Simulation summary

## MgZnO₂ (space group P3m1), (112̄0) slab, 6.5 Å thick film
PBEsol results
ionization potential: 5.81 eV

## silica (SiO₂), (110)-cut slab, with a thickness of about 9 Å
optB88-vdW results
ionization potential: 7.96 eV

## wurtzite gallium nitride, (101̄0) slab, 11.0 Å thick film
vdW-DF2 results
ionization potential: 5.93 eV
experimental value: GaN (P63mc): ionisation energy = 7.5 eV (p-type; sum of electron affinity and band gap)

## tetragonal silver indium selenide, (110) slab, 8.6 Å thick film
LDA results
ionization potential: 5.70 eV

## Mg₆SeTe₅ (space group P3̄m1), (101̄0) slab, 10.7 Å thick film
PBE0@PBE results
ionization potential: 5.67 eV

## Ti2CO2 (space group I-4m2), (100) surface, 9.8 Å film
LDA results
ionization potential: 4.65 eV

## cubic BaCl2 (space group Fm-3m), (111) surface, 17.1 Å film
PBE results
ionization potential: 7.10 eV

## 2H-aluminum nitride, (101̄0) slab, 13.6 Å thick film
PBE results
ionization potential: 5.64 eV
experimental value: AlN (P63mc): ionisation energy = 9.5 eV (air-exposed epitaxial film, unchanged after sputter and anneal, synchrotron ARUPS)

## alpha-LiGaO2 (space group R-3m), (11-20) surface, 7.2 Å film
PBEsol results
ionization potential: 5.77 eV

## GeBi₂S₂Te₂ (space group R3m), free-standing 2D crystal, 1L nanosheet
PBE results
remark: doubtful
ionization potential: 6.03 eV

## arsenic selenide (As₂Se₃) (space group C2/m), free-standing 2D crystal, 2-layer
PBE+D3(BJ) results
ionization potential: 5.12 eV

## InGaPAs (space group R3m), (112̄0) slab, 8.3 Å thick film
PBE results
ionization potential: 5.12 eV

## InBP2 (space group R3m), (11-20) surface, 7.3 Å film
LDA results
ionization potential: 5.21 eV

## Sn3PbO4, sheet
r2SCAN+rVV10 results
remark: doubtful
ionization potential: 5.78 eV

## In₄Te₂SeS (space group Pm), free-standing 2D crystal, 1L nanosheet
PBEsol+D3(BJ) results
remark: doubtful
ionization potential: 5.20 eV

## orthorhombic Sb2Se3 (space group Pnma), sheet, 1 layer
PBE0@PBE results
ionization potential: 5.88 eV
experimental value: Sb2Se3 (orthorhombic, Pbnm setting, Pnma): ionisation energy = 5.13 eV ((100) face, XPS valence band edge and secondary electron cut-off)

## In₅NP₃As (space group Imm2), (010) slab, 4.1 Å thick film
HSE06 results
ionization potential: 5.37 eV

## InAlSb₂ (space group I4̄2d), (110) slab, 4.5 Å thick film
PBEsol results
ionization potential: 4.99 eV

## W₂MoS₅Se (space group Cm), free-standing 2D crystal, 1L nanosheet
HSE06@PBE results
remark: doubtful
ionization potential: 5.98 eV

## trirutile magnesium tantalate, (001) slab, 18.5 Å thick film
LDA results
ionization potential: 7.82 eV

## wurtzite BP (space group P63mc), (10-10) surface, 13.9 Å film
r2SCAN results
ionization potential: 5.11 eV

## AgO₄I (space group I4̄2m), (100) slab, 13.0 Å thick film
RPBE results
ionization potential: 6.48 eV

## Si₂CO₂ (space group I4̄m2), free-standing 2D crystal, 3-layer
revPBE+D3(BJ) results
ionization potential: 7.07 eV

## B1 strontium telluride, (110) slab, 18.7 Å thick film
PBE results
ionization potential: 4.14 eV